Simulation summary

DFT (PBEsol) run on ordered AlAs0.8Sb0.2 (I-4m2), +1% biaxial strain in the (001) plane, other dimensions held finished: calculated band gap = 1.1 eV
DFT (PBEsol) run on HgSeTe2Zn2 (I-4m2) finished: formation energy from the elements = -0.4 eV per atom
r2SCAN meta-GGA run on C3Si5 (Cm) finished: near-Fermi-level density of states (DOS, window half-width ≈ 0.2 eV) = 0.100 states/eV per atom
DFT (PBEsol) run on ordered In0.5Al1.5O3 (R3), +0.75% biaxial strain in the (10-10) plane finished: calculated E_g (direct) = 3.655 eV
LAK run on PtPdNi2Si4 (Pm) (remark: doubtful: it includes the strain energy of another functional's geometry) finished: formation energy from the elements = -0.4 eV per atom
DFT (PBEsol) run on AsB2Sb (P3m1), -1.6% biaxial strain in the (0001) plane finished: strain energy = 8.310 meV/atom, mean biaxial stress (tension positive) = -5.400 GPa
PET-OMat-S (machine-learned potential) run on AuPt (P-6m2), +0.5% uniaxial strain along [0001] finished: strain energy = 0.192 meV/atom, σ (uniaxial, tension positive) = 0.732 GPa
DFT (PBE) run on wurtzite indium antimonide, at 0.5 GPa finished: lowest ω_opt(Γ) (< 0 if imaginary) = 24.40 cm-1
DFT (PBEsol) run on rutile germania (P42/mnm), +1.5% uniaxial strain along [001] finished: avg. transverse strain ε_T = -0.530 %
MACE-MPA-0 (machine-learned potential) run on Al3Co3MoTi (R-3m) (remark: without LO-TO splitting) finished: highest Γ-point phonon frequency = 381 cm-1
DFT-LDA run on O3ScY (R-3) finished: formation energy from the elements = -3.9 eV per atom
DFT (PBE) run on KRu4O8 (I4/m) finished: cell volume per atom = 12 Å³/atom; vs observed: volume 11.72 Å³/atom (diffraction)
DFT (PBEsol) run on manganese (Fm-3m) finished: near-Fermi-level density of states (DOS, window half-width ≈ 0.2 eV) = 1.444 states/eV per atom, average v_F = 4.135 10⁵ m/s, Voigt–Reuss–Hill shear modulus = 138.5 GPa, Hill-averaged Young's modulus = 361.8 GPa, single-crystal elastic constant C11 = 428.6 GPa, single-crystal elastic constant C12 = 252.4 GPa; vs observed: Mn (I-43m): shear modulus 80 GPa, Young's modulus 208 GPa
r2SCAN meta-GGA run on AlAs2Ga2P (P3m1), +1.5% biaxial strain in the (11-20) plane, other dimensions held finished: calculated E_g (direct) = 1.278 eV
DFT (PBE) run on Zr2Mo2InTe8 (Imm2) finished: net magnetization = 0.0 μB per atom
DFT (PBE) run on BaCdMn2O6 (P-6m2) finished: formation energy from the elements = -1.7 eV per atom
DFT (PBE) run on PdCoGeSi (Pmn21) finished: near-Fermi-level density of states (DOS, window half-width ≈ 0.2 eV) = 0.373 states/eV per atom
HSE06 hybrid DFT run on hexagonal La2O3 (P-3m1) finished: calculated band gap = 5.3 eV; vs observed: band gap 6.0 eV (indirect, approximate)
r2SCAN+D3(BJ) run on antimony sulfide (Pnma), +1.5% uniaxial strain along [010] finished: cell volume per atom = 25 Å³/atom; vs observed: unstrained Sb2S3 (Pnma): volume 24.37 Å³/atom (diffraction)
AM05 run on Rb2MnF6 (Fm-3m), -0.8% biaxial strain in the (111) plane finished: highest spin moment of any atom = 2.627 μ_B, strain energy = 0.255 meV/atom, mean biaxial stress (tension positive) = -0.293 GPa
revPBE run on ordered Ba0.5Sr0.5HfO3 (P4/mmm) (remark: doubtful: it includes the strain energy of another functional's geometry) finished: formation energy from the elements = -3.3 eV per atom
r2SCAN+rVV10 run on β-In2Se3 (R-3m) (remark: doubtful: it includes the strain energy of another functional's geometry) finished: formation energy from the elements = -0.7 eV per atom; vs observed: In2Se3 (phase not stated): formation enthalpy -326.4 kJ/mol (298.15 K)
PET-OMat-S (machine-learned potential) run on ordered WTiSi1.5Ge0.5 (Pm) finished: cell volume per atom = 15 Å³/atom
DFT-LDA run on SSeSn (P2/m), +1% uniaxial strain along [001] finished: calculated band gap = 0.5 eV; vs observed: SSeSn (alloy, P-3m1): band gap 1.59 eV (nanostructure, diffuse reflectance)
DFT (PBE) run on Ta2TiNbV2C4 (Pm) finished: cell volume per atom = 12 Å³/atom
DFT (PBEsol) run on C3Mo2Ti2 (R3m), +1% biaxial strain in the (0001) plane finished: out-of-plane strain normal to (0001) = -0.600 %
DFT (PBE) run on ordered Hf0.5Zr1.5Cu (P2/m) finished: near-Fermi-level density of states (DOS, window half-width ≈ 0.4 eV) = 0.687 states/eV per atom
PBE+D3 run on As2In3Sb (I-4m2) finished: cell volume per atom = 31 Å³/atom
DFT (PBEsol) run on ordered In0.6Al0.4P (Imm2) finished: cell parameter a = 4.034 Å, unit cell dimension b = 20.16 Å, unit cell dimension c = 5.702 Å, D_calc = 3.963 g/cc, mean NN distance = 2.418 Å
DFT (PBEsol) run on C2Si2SnTi (P3m1), at 2 GPa (remark: doubtful) finished: degree of spin polarisation around E_F = 32.81 %
PBE0 run on SnSiC2 (P3m1) finished: calculated band gap = 2.6 eV
PBE+SOC run on ordered Sc0.5Ga0.5N (P3m1) finished: calculated E_g (direct) = 2.194 eV